DFT results

Compound  Space group  System  Method  Remark  Result  observed
C1 O4 Si1  R-3m  under 8 GPa pressure  MACE-MPA-0 (machine-learned potential)  -  volume 13.1 Å³/atom  -
Y2LuScO6  P3m1  -0.75% biaxial strain in the (0001) plane  DFT (PBE)  -  strain normal to the (0001) plane 0.837 %  -
Nb2 O8 Ta1 V1  P2/m  +2% uniaxial strain parallel to [100]  MACE-MPA-0 (machine-learned potential)  -  volume 12.2 Å³/atom  -
La2 O6 W1  P212121  +1% uniaxial strain parallel to [010]  PBE0@PBE  -  theoretical smallest direct gap 5.901 eV  -
Li4 Nb3 O16 V5  Cm  -  PBE+U  -  lattice constant a 10.50 Å; lattice constant b 6.027 Å; lattice constant c 9.856 Å; β of the conventional cell 91.10 °  -
Pt3 S2 Se8 Zr2  P-3m1  -  PBE+D3(BJ)  -  volume 21.5 Å³/atom  -
C5 Ge3 Sn3 Ta5  P3m1  -  rev-vdW-DF2  -  formation energy 0.46 eV/atom  -
Y2Sc2InN5  I4mm  +2% biaxial strain in the (001) plane  MACE-MPA-0 (machine-learned potential)  -  energy relative to the unstrained cell 10.47 meV/atom; mean in-plane stress, positive in tension 6.052 GPa  -
H1 Li1 O1  P4/nmm  -1.6% uniaxial strain parallel to [110]  PBEsol+D3(BJ)-ATM  without LO-TO splitting  highest zone-center phonon frequency 3735 cm-1  unstrained H1 Li1 O1 (P4/nmm): highest zone-centre phonon 3678 cm⁻¹ (powder, infrared absorption)
zinc-blende Sn0.5Ge0.5  -  -  DFT (PBEsol)  -  volume 28.6 Å³/atom  -
ScGaO3  R32  +1% biaxial strain in the (0001) plane  DFT (PBE)  -  volume 11.2 Å³/atom  -
BaSrHfTiO6  F-43m  -0.75% biaxial strain in the (001) plane  DFT (PBEsol)  without LO-TO splitting  highest zone-center phonon frequency 835 cm-1  -